Benchmark for Rb (Im-3m)

### Resistivity at 300 K
| source | value | notes |
|---|---|---|
| lab | 12.5 μΩ cm | bcc, 293 K |
| lab | 12 μΩ cm | 291 K |
| lab | 12.8 μΩ cm | polycrystal, 293 K, handbook value |
| r²SCAN | 4.95 μΩ cm | calculated |
| PBEsol | 13.72 μΩ cm | calculated |

### C44
| source | value | notes |
|---|---|---|
| lab | 1.71 GPa | cubic, single crystal, 170 K |
| PBE | 1.76 GPa | calculated |
| PBEsol | 2.04 GPa | calculated |
| AM05 | 2.09 GPa | calculated |
| LDA | 2.42 GPa | calculated |
| r²SCAN | 1.8 GPa | calculated |
| PET-OMAD-S (machine-learned potential) | 1.75 GPa | calculated |
| vdW-DF | 3.59 GPa | calculated |
| PBEsol+D3 | 2.44 GPa | calculated |
| r2SCAN+rVV10 | 1.83 GPa | calculated |
| optB88-vdW | 3.88 GPa | calculated |
| rev-vdW-DF2 | 2.18 GPa | calculated |
| PET-OMat-S (machine-learned potential) | 1.05 GPa | calculated |
| WC | 4.19 GPa | calculated |
| r2SCAN+D3(BJ)+SOC | 1.91 GPa | calculated |

### C12
| source | value | notes |
|---|---|---|
| lab | 2.44 GPa | bcc |
| lab | 2.5 GPa | bcc, 298 K |
| LDA | 3.53 GPa | calculated |
| AM05 | 2.54 GPa | calculated |
| rev-vdW-DF2 | 4.45 GPa | calculated |
| PET-OMAD-S (machine-learned potential) | 4.27 GPa | calculated |
| PBE+D4 | 2.93 GPa | calculated |
| PET-MAD-S 1.6 (machine-learned potential) | 2.59 GPa | calculated |
| PBEsol+D3 | 3.17 GPa | calculated |
| r2SCAN+rVV10 | 2.51 GPa | calculated |
| WC | 5.77 GPa | calculated |
| vdW-DF | 6.17 GPa | calculated |
| r²SCAN | 2.4 GPa | calculated |
| PBEsol | 2.82 GPa | calculated |
| PET-OMat-S (machine-learned potential) | 3.67 GPa | calculated |
| PBE | 2.72 GPa | calculated |

### Debye temperature
| source | value | notes |
|---|---|---|
| lab | 56.5 K | compiled low-temperature limit |
| lab | 56 K | bcc, low-temperature value |
| lab | 55.5 K | calorimetric, low-temperature limit |
| r²SCAN | 58 K | calculated |

### Longitudinal speed of sound
| source | value | notes |
|---|---|---|
| lab | 1.496 km/s | 298 K, quasi-isotropic |
| lab | 1430 m/s, or 1.43 km/s | bcc, 293 K |
| r²SCAN | 1.61 km/s | calculated |

### Volume
| source | value | notes |
|---|---|---|
| lab | 87.10 Å³/atom | 5 K, diffraction |
| lab | 88.70 Å³/atom | 90 K, diffraction |
| lab | 88.23 Å³/atom | 77 K, diffraction |
| PET-OMAD-S (machine-learned potential) | 84.51 Å³/atom | calculated |
| r²SCAN | 94.72 Å³/atom | calculated |
| revPBE+D3 | 89.81 Å³/atom | calculated |
| PBE+D3 | 85.6 Å³/atom | calculated |
| r2SCANh | 95.51 Å³/atom | calculated |
| PBE | 91.04 Å³/atom | calculated |
| PBE0 | 94.27 Å³/atom | calculated |
| PW91 | 74.06 Å³/atom | calculated |
| r2SCAN0 | 95.97 Å³/atom | calculated |
| PBEsol+SOC | 86.19 Å³/atom | calculated |
| PBEsol+D3 | 83.13 Å³/atom | calculated |
| HSE06 | 93.95 Å³/atom | calculated |
| PBEsol | 86.18 Å³/atom | calculated |
| LDA | 77.49 Å³/atom | calculated |

### Band gap
| source | value | notes |
|---|---|---|
| lab | 0 eV | a metal, no gap |
| rSCAN | 0.00 eV | calculated |
| r2SCAN+SOC | 0.00 eV | calculated |
| PBE+D4 | 0.00 eV | calculated |
| r2SCAN+rVV10 | 0.00 eV | calculated |
| PBEsol | 0.00 eV | calculated |
| PBE | 0.00 eV | calculated |
| vdW-DF | 0.00 eV | calculated |
| LDA+SOC | 0.00 eV | calculated |
| HSE06 | 0.00 eV | calculated |
| r²SCAN | 0.00 eV | calculated |
| LDA | 0.00 eV | calculated |
| PBEsol+SOC | 0.00 eV | calculated |
| MS2 | 0.00 eV | calculated |
| PBEsol+D3(BJ) | 0.00 eV | calculated |

### Transverse speed of sound
| source | value | notes |
|---|---|---|
| lab | 770 m/s, or 0.77 km/s | bcc |
| r²SCAN | 0.79 km/s | calculated |

### Shear modulus
| source | value | notes |
|---|---|---|
| lab | 0.91 GPa | bcc |
| lab | 0.912 GPa | bcc (A2) |
| optB88-vdW | 2.32 GPa | calculated |
| PBEsol+D3 | 1.33 GPa | calculated |
| vdW-DF | 1.87 GPa | calculated |
| PBEsol | 0.94 GPa | calculated |
| AM05 | 0.92 GPa | calculated |
| r²SCAN | 0.91 GPa | calculated |
| WC | 2.96 GPa | calculated |
| revPBE | 0.8 GPa | calculated |
| r2SCAN+D3(BJ)+SOC | 1.05 GPa | calculated |
| rev-vdW-DF2 | 0.98 GPa | calculated |
| r2SCAN+rVV10 | 1.05 GPa | calculated |
| LDA | 0.95 GPa | calculated |
| PBE+D4 | 1.01 GPa | calculated |
| PET-OMat-S (machine-learned potential) | 0.55 GPa | calculated |

### Lattice constant a
| source | value | notes |
|---|---|---|
| lab | 5.7 Å | bcc |
| lab | 5.62 Å | bcc, A2, 100 K |
| lab | 5.585 Å | bcc, not marked as room temperature, probably low temperature |
| lab | 5.605 Å | bcc |
| PBE0 | 5.734 Å | calculated |
| BEEF-vdW | 5.73 Å | calculated |
| r²SCAN | 5.745 Å | calculated |
| LDA | 5.377 Å | calculated |
| optB88-vdW | 5.498 Å | calculated |
| B3LYP | 5.747 Å | calculated |
| HSEsol | 5.651 Å | calculated |
| PBE+D3 | 5.553 Å | calculated |
| PBEsol | 5.565 Å | calculated |
| r2SCANh | 5.759 Å | calculated |
| HSE06 | 5.728 Å | calculated |
| PBE | 5.666 Å | calculated |
| vdW-DF-cx | 5.624 Å | calculated |
| revPBE | 5.831 Å | calculated |